First-principles data

Q: What does DFT-LDA give for beta-PdCu?
A: The average volume per atom is 12.6 Å³ per atom.
Experiment gives it a volume of 13.34 Å³/atom (diffraction).

Q: What does rVV10 give for YSc3Al2N6 [P2/m]?
A: The ΔEf is -1.56 eV per atom.

Task: estimate the SevenNet-l3i5 (machine-learned potential) result for Cs2KRbAu2P2 [Pm] (at 8 GPa) (remark: without LO-TO splitting).
Answer: highest Γ-point phonon frequency 357 cm⁻¹

Task: estimate the r2SCAN+D3(BJ)-ATM result for AsP3O4F4 [P1].
Answer: calculated energy gap 4.28 eV